Simulation summary

Formula; Space group; System; expt.; Functional; Remark; top zone-centre optical mode [cm-1]
rock-salt titanium carbide; -; +1% uniaxial strain along [111]; -; DFT-LDA; without LO-TO splitting; 558
titanium ditelluride; Fd-3m; -; -; DFT (PBEsol); without LO-TO splitting; 256
CrSbF6; R-3; -; -; r2SCAN meta-GGA; without LO-TO splitting; 565
CsHgBiBr3Cl3; P1; -; -; MACE-MPA-0 (machine-learned potential); without LO-TO splitting; 234
gold iridium selenide AuIrSe2; R-3m; -; -; DFT (PBEsol); without LO-TO splitting; 280
molybdenum silicide MoSi; P4/nmm; -; -; HSE06 hybrid DFT; without LO-TO splitting; 399
calcium vanadium nitride Ca2VN3; C2/c; -; -; PET-OMat-S+D3(BJ) (machine-learned potential); without LO-TO splitting; 757
C54 RuAl2; -; -2% biaxial strain in the (001) plane; -; DFT (PBEsol); without LO-TO splitting; 478
B5PAs3Sb; R3m; -; -; PET-OMat-S+D3(BJ) (machine-learned potential); without LO-TO splitting; 770
potassium thallium vanadium selenide K2TlVSe4; I-42m; at 1.5 GPa; -; DFT (PBEsol); without LO-TO splitting; 377
CaZrIr2; P4/mmm; -; -; DFT (PBEsol); without LO-TO splitting; 257
Sc2SbBi; P6_3/mmc; +1% biaxial strain in the (0001) plane; -; DFT (PBEsol); without LO-TO splitting; 244
AlAsO4; F-43m; -; -; r2SCAN+D3(BJ)-ATM; without LO-TO splitting; 1112
ordered Cd0.8Zn0.2Se0.2Te0.8; I-4m2; -2.25% biaxial strain in the (001) plane, other dimensions held; -; HSE06 hybrid DFT; without LO-TO splitting; 195
Ge2Bi2STe4; R3m; -; -; rVV10; without LO-TO splitting; 188
high-pressure clinoenstatite (magnesium metasilicate); C2/c; at 2 GPa; MgSiO3 (R-3) at ambient pressure: highest zone-centre phonon 802 cm⁻¹ (powder, 293 K, Raman spectroscopy); HSE06 hybrid DFT; without LO-TO splitting; 1087